DFT results

* CaBiO2I in Cmcm, no. 63, N-on-O substitution (NO), 1 in 12: DFT (r2SCAN) unit-cell edge length a 5.783 Å, unit-cell parameter b 13.25 Å, unit-cell parameter c 5.702 Å, mean dopant–neighbour distance over the 4 closest atoms 2.327 Å, volumetric strain based on volume per atom 0.552 %
* FeCo3Ge (iron cobalt germanide) in Cmcm, no. 63: DFT (LDA) density of states N(E) averaged over approximately E_F ± 0.2 eV 0.888 states/eV per atom, spin polarisation near the Fermi level -45.56 %, maximum local spin moment 2.668 μB
* YLu2AlLa12O4 in Pmm2, no. 25: hybrid DFT (HSE06) (remark: doubtful: it includes the strain energy of another functional's geometry) formation energy -1.20 eV atom⁻¹
* O3-sodium titanium disulfide: DFT (PBEsol) formation energy -1.43 eV atom⁻¹
* Nb2CN in P-6m2, Cl substituting for C, 1 in 8: DFT (PBEsol) substitutional energy 2.59 eV
* CaCu7O12 (calcium copper oxide) in Im-3, no. 204, neutral H interstitial (H_i), 40-atom cell, from the pure elements: MS-B86bl (remark: doubtful: it includes the strain energy of another functional's geometry) defect formation enthalpy ΔH_f -0.60 eV
* intermetallic Sr2Bi3 in Pnna, no. 52: DFT (r2SCAN) unit-cell edge length a 15.67 Å, unit-cell parameter b 6.856 Å, unit-cell parameter c 6.654 Å [expt.: a = 15.631, b = 6.793, c = 6.599 Å (diffraction, on the paper's own axes)]
* BaHfAs2O8 in P-3, no. 147, Bi-on-As substitution (BiAs), 1 in 6: LAK (remark: doubtful: it includes the strain energy of another functional's geometry) substitutional energy 4.03 eV